Heusler SnMnRh2 (No. 225) by r²SCAN -> density 10.31 g/cm³, energy above competing phases -82 meV/atom, cohesive energy 4.94 eV/atom, states at Fermi level 0.29 per eV per atom
LaIn2Br5 (Pnma) by r²SCAN -> magnetic moment 0.00 μB/atom
chalcopyrite-type LiPN2 by r2SCAN+rVV10 -> volume 9.2 Å³/atom [experiment: volume = 9.31 Å³/atom (diffraction)]
trigonal Ga2CeH2 (No. 164) by r²SCAN -> density 6.64 g/cm³, energy above competing phases -17 meV/atom, cohesive energy 3.40 eV/atom, states at Fermi level 0.21 per eV per atom
triclinic Bi2O5S (No. 1) by r²SCAN -> shear modulus 32 GPa, Young's modulus 79 GPa
triclinic Al3Mn(120) slab (No. 2) by r²SCAN -> work function 4.05 eV
orthorhombic MoY2O6 (No. 19) by G0W0@r2SCAN, before the exciton -> computed band gap by G0W0, before the exciton 4.36 eV
triclinic Na4SiO4(31-2) slab (No. 2) by r²SCAN -> surface energy 0.66 J/m2